In4Sb3As (P-43m); PET-OMat-S+D3(BJ) (machine-learned potential); V/N 33.4 Å^3/atom
manganosite (MnO); PBEsol (remark: not the ground state); V/N 10.2 Å^3/atom [expt.: volume = 10.96 Å³/atom (diffraction)]